PBEsol gives Ga₂Al₄N₃As₃ [P3m1] (remark: without LO-TO splitting) a maximum zone-center phonon frequency (no LO-TO splitting) of 689 cm⁻¹.
r2SCAN+rVV10 predicts that TiSSe [P2₁/m] has an avg. NN distance at the Ti site (6 neighbors) of 2.484 Å.
SCAN predicts that BaSrCu4O6 [C2/m] (remark: doubtful: it includes the strain energy of another functional's geometry) has a formation energy per atom of -1.54 eV atom⁻¹.
sX-LDA predicts that lead tetrachloride (PbCl₄) [I-42m] (pressure: 6 GPa) has a V/N of 22.7 Å^3/atom. As measured, PbCl4 (C2/c) at ambient pressure has a volume of 30.40 Å³/atom (150 K, diffraction).
r²SCAN gives intermetallic TaVIr₁₀ [C2/m] a formation energy per atom of -0.39 eV atom⁻¹.
HSE06 gives LaZrPt₂Ge₂ (lanthanum zirconium platinum germanide) [P-3m1] a theoretical electronic band gap of 0.00 eV.
MACE-MPA-0 (machine-learned potential) gives intermetallic TiRuIrPt [Pmmm] (remark: without LO-TO splitting) a maximum zone-center phonon frequency (no LO-TO splitting) of 201 cm⁻¹.
r²SCAN gives Ag2CuSbTe4 [I-42m] (+2% uniaxial strain along [100]) a c-axis length of 12.80 Å, a density of 6.020 g/cm³, an average nearest-neighbor distance ⟨dNN⟩ of 2.659 Å, a shortest Cu–neighbor distance in the first coordination shell of 2.582 Å, a longest Cu bond length in the first coordination shell of 2.582 Å and an average strain perpendicular to the loading direction of -0.810 %.
MACE-MPA-0 (machine-learned potential) predicts that intermetallic Ni₂CuAl₃ [P-3m1] has a K0 of 158 GPa.
r²SCAN gives tetragonal LaVO4 [I41/amd] (at 1.5 GPa) a minimum optical phonon frequency ω_min at the Γ point (imaginary modes negative) of 71.29 cm⁻¹, an average electronic part of the relative permittivity of 3.941, a mean long-wavelength refractive index of 1.985 and an optical birefringence (extraordinary minus ordinary) of 0.202.
HSE06 predicts that Al₃BN₂P₂ [P3m1] has a mean density of states in a window of roughly ±0.2 eV centred on EF of 0.018 states/eV per atom, an arithmetic mean of the Voigt and Reuss shear moduli of 89.16 GPa, a VRH-averaged elastic modulus E of 222.6 GPa, an elastic stiffness coefficient c11 of 282.5 GPa, an elastic stiffness coefficient c12 of 73.32 GPa and an elastic stiffness coefficient c13 of 67.74 GPa.
PET-OMat-S (machine-learned potential) gives dinickel germanide (Ni₂Ge) [P6₃/mmc] (biaxial ε∥ = -0.5%, (11-20) plane) an E(ε) − E(0) of 0.388 meV/atom and an average in-plane normal stress (+ tensile, − compressive) of -1.084 GPa.